crystal & space group & system & measured & functional & remark & result \\
\hline
Mg$_{3}$ZnHg$_{2}$O$_{6}$ & Pm, monoclinic & - & - & DFT-HSE06 & - & theoretical electronic band gap 2.63 eV \\
TaMoRu3Rh3 & P-6m2 & - & - & PET-OMAD-S (machine-learned potential) & - & average volume per atom 14.0 A^3/atom \\
wurtzite SiGe & P63mc & - & Si0.5Ge0.5 (diamond-type random alloy, Fd-3m): highest zone-centre phonon 490 cm⁻¹ (film, 300 K, Raman scattering) & DFT-HSE06 & without LO-TO splitting & maximum zone-center phonon frequency (no LO-TO splitting) 420 1/cm \\
Sr$_{2}$RuH$_{6}$ & Fm$\bar{3}$m, cubic & - & - & DFT-PBEsol & - & VRH Poisson's ratio 0.238; longitudinal sound velocity v$_{l}$ (polycrystalline) 4.698 km/s; transverse sound velocity v$_{t}$ of the polycrystalline aggregate 2.756 km/s; θ$_{D}$^el 399.1 K \\
La$_{2}$PtCu & Amm2, orthorhombic & biaxially strained by -3.6% in the (100) plane, cell otherwise fixed & - & DFT-r2SCAN & - & D(E) averaged from about 0.2 eV below to about 0.2 eV above E$_{F}$ 0.862 states/eV per atom; Fermi velocity averaged over the Fermi surface 3.990 10⁵ m/s; strain energy 32.34 meV per atom; ⟨σ$_{∥}$⟩ (tension positive) -6.184 GPa \\
Zn2BiSbO6 & R-3 & - & - & PBEsol+U+D3(BJ) & - & compression modulus 146 GPa \\
TaVCu$_{6}$Zn$_{4}$ & I4/mmm, tetragonal & - & - & MACE-MPA-0 (machine-learned potential) & - & compression modulus 120 GPa \\
CsRbY$_{2}$O$_{4}$ & P$\bar{6}$m2, hexagonal & - & - & MACE-MPA-0 (machine-learned potential) & - & average volume per atom 18.3 A^3/atom \\
Mg$_{2}$CdZnSe$_{4}$ & P$\bar{4}$m2, tetragonal & - & - & DFT-HSE06 & doubtful: it includes the strain energy of another functional's geometry & formation energy per atom -1.11 eV/atom \\
Ca3Sn2PbTe6 & C2/m & -0.5% biaxial strain in the (001) plane & - & DFT-PBEsol & - & average volume per atom 31.5 A^3/atom \\
LaAlGe & P6/mmm, hexagonal & lattice fixed to that of LaGaGe & - & DFT-PBEsol & - & D(E) averaged from about 0.2 eV below to about 0.2 eV above E$_{F}$ 0.298 states/eV per atom; orientationally averaged unscreened plasma frequency 3.128 eV; basal-plane Drude plasma energy ħω_p 3.274 eV; Drude plasma frequency for light polarized along c 2.812 eV; bulk resistivity × MFP, directional mean 27.32 10⁻¹⁶ Ω m²; (ρλ)_ab 26.18 10⁻¹⁶ Ω m² \\
Rh$_{2}$Sn$_{3}$Si & Fmm2, orthorhombic & - & - & BEEF-vdW & - & D(E) averaged from about 0.2 eV below to about 0.2 eV above E$_{F}$ 0.420 states/eV per atom \\
Y$_{2}$CuZnBi$_{2}$O$_{2}$ & P$\bar{4}$m2, tetragonal & - & - & DFT-PBEsol & - & D(E) averaged from about 0.2 eV below to about 0.2 eV above E$_{F}$ 0.143 states/eV per atom \\
WV$_{2}$SiC$_{4}$ & P3m1, trigonal & - & - & rSCAN & - & D(E) averaged from about 0.2 eV below to about 0.2 eV above E$_{F}$ 0.544 states/eV per atom \\
BaPtZn & P6$_{3}$/mmc, hexagonal & +1% uniaxial strain parallel to [11$\bar{2}$0] & - & DFT-PBEsol & - & softest optical mode frequency at q = 0 (negative if unstable) 48.39 1/cm \\
Rb$_{2}$PdS$_{2}$ & Immm, orthorhombic & - & - & WC & - & theoretical minimum direct band gap 1.527 eV \\
Zr$_{3}$TiCo$_{4}$Si$_{4}$ & I4mm, tetragonal & - & - & DFT (LDA) & doubtful: it includes the strain energy of another functional's geometry & mixing enthalpy with respect to P4/nmm ZrCoSi and P4/nmm TiCoSi 16.59 meV per atom \\
TlPO$_{4}$ & I$\bar{4}$, tetragonal & - & TlPO4 (Cmcm): volume 12.73 Å³/atom (diffraction) & B1WC & - & average volume per atom 17.6 A^3/atom \\
SnSi$_{7}$ & P$\bar{4}$m2, tetragonal & - & - & HSE12s & - & theoretical minimum direct band gap 0.849 eV \\
AlTiSiN & P6$_{3}$mc, hexagonal & - & - & MACE-MPA-0 (machine-learned potential) & doubtful: it relaxed to a cell whose proportions differ from the given one's by over 8% & elastic stiffness constant C$_{44}$ 11.88 GPa; VRH Poisson's ratio 0.398 \\
TiPd5 & Cmmm & - & - & EAM (force field) & without LO-TO splitting & maximum zone-center phonon frequency (no LO-TO splitting) 250 1/cm \\
NaCaLaBr$_{6}$ & P3, trigonal & - & - & DFT-HSE06 & - & softest optical mode frequency at q = 0 (negative if unstable) 50.03 1/cm \\
HfRuRhIn & F$\bar{4}$3m, cubic & - & - & DFT-HSE06 & - & average volume per atom 16.4 A^3/atom \\
ScS & P-6m2 & - & - & DFT-r2SCAN & - & elastic stiffness constant C$_{13}$ 55.75 GPa; elastic stiffness constant C$_{33}$ 245.9 GPa; elastic stiffness constant C$_{44}$ 76.91 GPa; VRH Poisson's ratio 0.236; longitudinal sound velocity v$_{l}$ (polycrystalline) 7.348 km/s; transverse sound velocity v$_{t}$ of the polycrystalline aggregate 4.318 km/s \\